Computed values

| Compound | Symmetry | System | Functional | Remark | Result | experiment |
|---|---|---|---|---|---|---|
| Y2ScGaN4 | C2 | - | hybrid DFT (HSE06) | - | mass per unit volume 5.704 g/cm3; nearest-neighbor distance averaged over all atoms 2.211 angstrom; lattice parameter a 6.627 angstrom; b-axis lattice constant 13.12 angstrom; c-axis lattice parameter 5.715 angstrom; β (conventional cell) 125.2 deg | - |
| HfGeSi2O8 | P3 | (0001) biaxial strain, ε = -1.6% | DFT (r2SCAN) | - | theoretical E_gap 5.25 eV | - |
| NbW3Co8 | P-4m2 | - | PBEsol+DMFT | - | max. long-lived d moment (PM state) 0.355 Bohr magnetons; largest instantaneous d-shell moment m_inst 1.744 Bohr magnetons; quasiparticle mass renormalization 1.437 | - |
| Mn4Pd3Ni | I4/mmm | - | DFT (r2SCAN) | - | mean atomic volume 14.4 Å3/atom | - |
| C16H12N8O2 | P-1 | - | r²SCAN+D3(BJ) | - | theoretical E_gap 2.17 eV | - |
| Ca2NiCd3Ga4 | P-4m2 | fixed Ca2NiAu3Ga4 cell | DFT (r2SCAN) | doubtful | density of states within about 0.2 eV of the Fermi energy 0.473 states/eV per atom | - |
| ThCr2Si2-type BaPd2As2 | I4/mmm | at 4.5 gigapascals | DFT (r2SCAN) | - | mean atomic volume 20.2 Å3/atom | - |
| C6H16O4P2 | P-1 | at 8 gigapascals | DFT-LDA | - | theoretical lowest direct bandgap 3.892 eV | - |
| Mg2GdLi | I4/mmm | - | DFT (r2SCAN) | - | mean atomic volume 24.8 Å3/atom | - |
| Ti2MoRh | Fm-3m | fixed Ti2MoCo cell | AM05 | - | density of states within about 0.2 eV of the Fermi energy 0.878 states/eV per atom; average Fermi velocity 3.567 10⁵ m/s | - |
| CuAgHgSnTe4 | I-4 | (001) biaxial strain, ε = +0.75% | hybrid DFT (HSE06) | - | theoretical E_gap 0.22 eV | - |
| Cu2Te3 | R-3m | - | rMS-RPBEl | - | density of states within about 0.2 eV of the Fermi energy 0.547 states/eV per atom | - |
| PtCuGaCd | F-43m | - | mBEEF | - | E_form -0.23 eV/atom | - |
| CsPH | C2/m | - | PET-MAD-S 1.6 (machine-learned potential) | - | minimum optical phonon frequency ω_min at the Γ point (imaginary modes negative) 43.55 1/cm | - |
| Ta2W3C2N3 | Amm2 | (010) biaxial strain, ε = -4.5% | DFT (r2SCAN) | - | direction-averaged in-plane stress σip (positive for tension) -45.19 GPa | - |
| HgMg2S3 | P3m1 | - | r²SCAN+rVV10 | - | electron effective mass 0.19 m0 | - |
| Ti4InGaC2 | R-3m | - | DFT (PBEsol) | - | C33 265.9 GPa; C44 83.62 GPa; ν (Hill average) 0.218; vL (polycrystal) 6.799 km/s; polycrystalline shear wave velocity 4.083 km/s; θD^el 557.9 K | - |
| UCoGe | P63/mmc | - | DFT (PBEsol) | - | E_form -0.31 eV/atom | - |
| CoSb2-type IrN2 | - | (100) biaxial strain, ε = -1.5% | DFT (r2SCAN) | doubtful | reciprocal of the direction-averaged inverse hole effective mass 0.406 m0 | - |
| CsMg4SbAs2 | P4/mmm | - | DFT (PBEsol) | - | mean atomic volume 28.1 Å3/atom | - |
| C5Cl2BrI2N | P21/c | - | DD-PBE0+SOC | - | theoretical lowest direct bandgap 4.347 eV | - |
| CoPd2Ni3GeSi5 | Pmm2 | - | MACE-MPA-0 (machine-learned potential) | - | mean atomic volume 12.7 Å3/atom | - |
| C2H3N | P21/c | at 6 GPa | r²SCAN+D3(BJ)-ATM | - | mean atomic volume 7.6 Å3/atom | C2H3N (P21/c) at ambient pressure: volume = 11.06 Å³/atom (201 K, diffraction) |
| Am2O2BrCl | P4mm | - | mBEEF | - | net magnetization 2.00 μB per atom | - |
| SnGeS2Se2 | Cm | - | HSE06+D3 | doubtful | electron effective mass 0.40 m0 | - |
| Mg6GaAl | P4/mmm | - | DFT (r2SCAN) | - | lattice parameter a 4.328 angstrom; c-axis lattice parameter 8.652 angstrom; mass per unit volume 2.485 g/cm3; nearest-neighbor distance averaged over all atoms 3.053 angstrom | - |
| PbGe3SSe3 | Cm | - | DFT (r2SCAN) | doubtful: it relaxed to a cell whose proportions differ from the given one's by over 8% | mean atomic volume 24.8 Å3/atom | - |
| C5H10N2O7P2 | P-1 | at 4 GPa | r²SCAN+D3(BJ) | - | reciprocal of the direction-averaged inverse hole effective mass 3.016 m0 | - |
| NaClF6 | R-3 | - | MVS | - | strong-absorption edge at α = 10 × 10⁴ cm⁻¹ 3.575 eV; reflectance at 589 nm 9.721 %; n(589 nm) 1.906; absorption index k at 589 nm 0.000; n(193 nm) 1.486; absorption index k at 193 nm 0.338 | - |
| CoAl8 | I4/mmm | - | DFT (r2SCAN) | - | density of states within about 0.2 eV of the Fermi energy 0.527 states/eV per atom | - |
| Mg7Se5Te2 | R3m | uniaxial strain ∥ [11-20]: +2%, transverse dimensions constant | PET-OMat-S (machine-learned potential) | - | strain energy 2.259 meV/atom; uniaxial stress σ (positive in tension) 1.235 GPa | - |
| K2MnFCl4 | P4/mmm | - | DFT (PBEsol) | - | density of states within about 0.2 eV of the Fermi energy 0.263 states/eV per atom; electron spin polarization in an energy window around EF 100 %; maximum local spin moment 3.640 Bohr magnetons | - |